{"formula": "LiInSiSe4", "sg": "#82", "xc": "r2SCAN+rVV10", "V/N [Å3/atom]": 25.0}
{"formula": "Bi14Mo5O36", "sg": "#5", "xc": "r2SCAN meta-GGA", "V/N [Å3/atom]": 15.2}
{"formula": "BiSc3Te2", "sg": "#63", "xc": "DFT (PBEsol)", "V/N [Å3/atom]": 25.4}
{"formula": "La7Cu16ZrO32", "sg": "#1", "xc": "r2SCANh", "V/N [Å3/atom]": 11.7}
{"formula": "Rb4BiIn(IO3)10", "sg": "C2", "xc": "r2SCANh", "V/N [Å3/atom]": 17.1}
{"formula": "Hf2V2C3", "sg": "#166", "xc": "r2SCAN meta-GGA", "V/N [Å3/atom]": 11.9}
{"formula": "Tl3GdBr6", "sg": "C2", "xc": "r2SCAN+rVV10", "V/N [Å3/atom]": 38.0}
{"formula": "Sr8Hg7ZnS16", "sg": "P-1", "xc": "HSEsol", "V/N [Å3/atom]": 29.7}
{"formula": "K2Zn2O3", "sg": "#14", "xc": "r2SCAN meta-GGA", "V/N [Å3/atom]": 14.8}
{"formula": "K2Mg3SiP4", "sg": "Ibam", "xc": "HSE06 hybrid DFT", "V/N [Å3/atom]": 24.6}
{"formula": "PtGe2 (platinum digermanide)", "sg": "#58", "xc": "r2SCAN meta-GGA", "V/N [Å3/atom]": 17.7, "expt.": "volume = 17.39 Å³/atom (diffraction)"}
{"formula": "K3SeI", "sg": "#62", "xc": "r2SCAN+rVV10", "V/N [Å3/atom]": 43.0}
{"formula": "Li2PbGeS4", "sg": "#121", "xc": "r2SCAN meta-GGA", "V/N [Å3/atom]": 20.9}
{"formula": "ZrSnS3", "sg": "#62", "xc": "r2SCAN+rVV10", "V/N [Å3/atom]": 24.0, "expt.": "volume = 23.63 Å³/atom (295 K, diffraction)"}
{"formula": "Mn3Ir5", "sg": "#65", "xc": "r2SCAN meta-GGA", "V/N [Å3/atom]": 13.8}
{"formula": "sigma-phase V2Co", "xc": "r2SCAN meta-GGA", "V/N [Å3/atom]": 12.1}
{"formula": "ErNiAs", "sg": "#194", "xc": "r2SCAN meta-GGA", "V/N [Å3/atom]": 17.5}
{"formula": "Sc4O4Se3", "sg": "#38", "xc": "r2SCAN+rVV10", "V/N [Å3/atom]": 15.1}
{"formula": "Ca2FeIr5B2", "sg": "#127", "xc": "r2SCAN meta-GGA", "V/N [Å3/atom]": 13.9}
{"formula": "fresnoite-type Rb2V3O8", "xc": "r2SCAN+U", "V/N [Å3/atom]": 17.1}
{"formula": "Sr2Hf3O8", "sg": "C2/m", "xc": "B3LYP", "V/N [Å3/atom]": 15.6}
{"formula": "ErBiTe3", "sg": "#160", "xc": "r2SCAN+rVV10", "V/N [Å3/atom]": 34.0}
{"formula": "Ba3Ti3O6(BO3)2", "sg": "P-62m", "xc": "HSE06 hybrid DFT", "V/N [Å3/atom]": 12.7, "expt.": "volume = 13.03 Å³/atom (diffraction)"}
{"formula": "Zr8SnSi7O32", "sg": "#82", "xc": "r2SCAN meta-GGA", "V/N [Å3/atom]": 10.1}